Within PBE, RhCu3 [Cmme] is found to have a mean atomic volume of 12.8 Å³ per atom.
Within rVV10, Rb2SnO2 [P212121] (-1.5% biaxial strain parallel to (001), zero out-of-plane strain) is found to have a calculated band gap of 2.11 eV.
Fe3SSe2 [P-6m2] was studied in WC, where its electronic density of states near the Fermi level (within about 0.4 eV) equals 1.130 states/eV per atom, its spin polarisation near the Fermi level equals -40.54 % and its largest local magnetic moment (spin contribution) equals 2.527 μ_B.
Within revPBE, VN [P-6m2] (fixed NbN cell) (remark: doubtful) is found to have an electronic density of states near the Fermi level (within about 0.2 eV) of 0.207 states/eV per atom.
HfNb2TiO8 [Cmm2] (+4.5% biaxial strain in the (010) plane) was studied in LDA (remark: doubtful: the average over energy may be far from the value at the Fermi level itself, and can even change the other way), where its electronic density of states near the Fermi level (within about 0.4 eV) equals 0.522 states/eV per atom.
Within revPBE, HfTiB2 [Pmc21] is found to have a mean atomic volume of 12.1 Å³ per atom.
delta′-NbN (uniaxially strained by -1% along [0001]) was studied in PET-OMAD-S (machine-learned potential), where its strain-induced change in total energy equals 1.478 meV/atom and its applied uniaxial stress (σ > 0 for tension) equals -4.357 GPa.
Within r²SCAN, LuMn4Al8 [I4/mmm] (remark: doubtful: it includes the strain energy of another functional's geometry) is found to have a formation energy of -0.26 eV per atom.
VNbSe4 [P-6m2] ((0001) biaxial strain, ε = +0.8%) was studied in PBE+D3(BJ), where its electronic density of states near the Fermi level (within about 0.2 eV) equals 0.577 states/eV per atom, its spin polarisation near the Fermi level equals -17.86 %, its largest local magnetic moment (spin contribution) equals 0.912 μ_B, its strain-induced change in total energy equals 1.247 meV/atom and its half-trace of the in-plane stress tensor (compression negative) equals 1.450 GPa.
Ru2Rh3CoAl6 [Pmmm] (-2% uniaxial strain along [001]) was studied in PBE, where its maximum first-shell bond length around rhodium equals 3.018 Å and its mean transverse normal strain equals 0.540 %.
Within LDA, Hf4S3SeTe4 [P3m1] is found to have an electronic density of states near the Fermi level (within about 0.4 eV) of 0.246 states/eV per atom.
Within LDA, Mo3ReS7Se [P3m1] is found to have a magnetization M of 0.02 Bohr magnetons per atom.
BaSnZr2O6 [Pmm2] was studied in LDA, where its average electron effective mass equals 0.76 m_0.
Ge5Si [Imm2] ((001) biaxial strain, ε = +1.5%) was studied in PBEsol (remark: without LO-TO splitting), where its highest-frequency Γ mode without LO–TO splitting equals 376 cm^-1.
A sheet of V2SSe3 was studied in PBEsol, where its magnetization M equals 0.30 Bohr magnetons per atom.
Within LAK, SnSi7C8 [Cm] is found to have a harmonic average of the effective mass of holes over crystal directions of 0.716 m_0.
As measured, NiAl (Pm-3m) has a volume of 11.96 Å³/atom (diffraction). B2 NiAl [Pm-3m] was studied in PBE, where its mean atomic volume equals 12.1 Å³ per atom.
As measured, unstrained ZnCO3 (R-3c) has a highest zone-centre phonon of 1408 cm⁻¹ (powder, Raman). Within r²SCAN, calcite-type ZnCO3 (+1.6% biaxial strain parallel to (0001), zero out-of-plane strain) (remark: without LO-TO splitting) is found to have a highest-frequency Γ mode without LO–TO splitting of 1394 cm^-1.
KLaRu2O6 [I-42m] (+1.5% biaxial strain parallel to (001), zero out-of-plane strain) was studied in PBEsol, where its magnetization M equals 0.29 Bohr magnetons per atom.
Within PBEsol, a sheet of HfTi2Se6 is found to have an average nearest-neighbor distance ⟨d_NN⟩ of 2.559 Å, a vertical distance between the top and bottom atoms of 3.112 Å, a cell length a of 6.157 Å and an average Ti-site bond length (6 nearest neighbors) of 2.550 Å.
ZnHgSeTe [Pmm2] was studied in PET-MAD-S 1.6+D3(BJ) (machine-learned potential), where its mean atomic volume equals 28.3 Å³ per atom.
LaRu2Zn [P63/mmc] was studied in MACE-MPA-0 (machine-learned potential) (remark: without LO-TO splitting), where its highest-frequency Γ mode without LO–TO splitting equals 251 cm^-1.
NbP [I41md] was studied in PET-MAD-S 1.6 (machine-learned potential), where its mean atomic volume equals 16.0 Å³ per atom.
ReFePt2 [Pmmm] was studied in PBE (remark: not the ground state), where its formation energy equals -0.07 eV per atom.